DFT results

Fe2PtCo (space group No. 47) by DFT (PBEsol) → lattice constant a 2.633 Å, lattice constant b 3.525 Å, lattice constant c 5.240 Å, density 12.49 g/cm³, mean distance to the nearest neighbour 2.498 Å, shortest distance between two atoms 2.435 Å
MoW2Se3Te3 (space group Cm) by r²SCAN+D3(BJ) (remark: doubtful) → electron effective mass 0.55 m_e
NaCl (common salt), (110) surface plane, film 6.0 angstroms in thickness by DFT (PBE) → surface energy 0.33 J/m2 [observed: NaCl (Fm-3m): surface energy = 0.3 J/m² (in air, splitting)]
ordered Cd0.25Zn0.75Te (space group No. 156), Cd_{i}^0 center, supercell size: 32 atoms by DFT (PBEsol) → largest shift of a host atom 0.316 Å
YLuCl6 (space group No. 174), V_{Cl}^0 center (next to 8 Cl, 2 Lu and 1 Y), supercell size: 24 atoms by DFT (PBE) → net spin moment of the cell 1 μB, largest spin moment on one atom 0.350 μB
ordered Mg0.75Zn0.25Ge0.5Si0.5N2 (space group No. 1) by DFT (LDA) → calculated band gap 3.41 eV
fluorite-type cobalt disilicide(111), film 9.2 angstroms in thickness by revPBE → density of states within about 0.2 eV of the Fermi level 0.696 states/eV per atom
In3As2Sb(100) (space group No. 119), film 6.6 angstroms in thickness by PET-OMat-S (machine-learned potential) → surface energy 0.42 J/m2
InS (indium(II) sulfide) (space group No. 194), 2D sheet, 1 monolayer by DFT (LDA) → ionization potential 6.60 eV
GeBiSbTe4 (space group No. 160), 2D sheet, N = 2 layers by r²SCAN+rVV10 (remark: doubtful) → electron affinity 4.27 eV
cesium hexaiodostannate(IV) double perovskite, Sn_{i}^0 center, 36 atoms per supercell, pure elements as reference by SevenNet-0 (machine-learned potential) → formation energy -1.07 eV
InAl2P2As (space group Imm2), neutral As-on-In antisite, 30-atom cell by DFT (PBEsol) → calculated widest gap near the Fermi level 0.432 eV, calculated gap between filled and empty levels 0.432 eV
RuSbAs (space group No. 31), V_{As}^0 center, 24-atom supercell, -1% in-plane biaxial strain, (010)-oriented in the ordered crystal's frame by DFT (PBE) → mean outward shift of the defect site's first shell of neighbours -0.001 Å, largest shift of a host atom 0.261 Å
InSb (indium monoantimonide), (110)-oriented film, thickness ≈ 9 Å, N substituted for the outermost Sb by DFT (PBE) → work function 4.65 eV
W (wolfram), (111) surface plane, film 7.4 angstroms in thickness by DFT (PBE) → surface energy 3.71 J/m2 [observed: W (Im-3m): mean surface energy = 2.9 J/m² (crystal-vapour)]
δ′-niobium(III) nitride(10-10), film 10.3 angstroms in thickness by DFT (PBEsol) → density of states within about 0.2 eV of the Fermi level 0.513 states/eV per atom
CsAuICl2 (space group No. 69) by MACE-MPA-0 (machine-learned potential) → formation energy -1.07 eV/atom
Sb2RuFeO6 (space group No. 146) by DFT (PBEsol) → density of states within about 0.4 eV of the Fermi level 0.661 states/eV per atom, spin polarisation near the Fermi level -1.10 %, largest spin moment on one atom 3.570 μB
3R-molybdenum(IV) sulfide (space group No. 160), 2D sheet, N = 2 layers by revPBE (remark: doubtful) → ionization potential 5.39 eV [observed: MoS2 (2H monolayer, P63/mmc): ionisation energy = 6.02 eV (monolayer, UPS)]
ThOSe (thorium oxide selenide) (space group No. 129), (100) surface plane, film 8.0 angstroms in thickness by r²SCAN+rVV10 (remark: doubtful: it includes the strain energy of another functional's geometry) → surface energy 1.26 J/m2
BiSb3Se2Te4 (space group No. 8), 2D sheet, 1 monolayer by hybrid DFT (HSE06) → calculated smallest direct gap 1.361 eV
Rh (space group Cmcm) by DFT (PBE) → volume 14.1 Å³/atom [observed: Rh (Fm-3m): volume = 13.75 Å³/atom (diffraction)]
NiS (nickel sulphide) (space group No. 225), (110) surface plane, film 13.2 angstroms in thickness by DFT (PBE) (remark: doubtful: it includes the strain energy of another functional's geometry) → surface energy 0.66 J/m2
NaAsF6 (sodium hexafluoroarsenate(V)), (001)-oriented film, ≈8-Å-thick layer with the outermost F substituted by Br, indices in the ordered crystal's lattice basis by DFT (LDA) → electron affinity 4.85 eV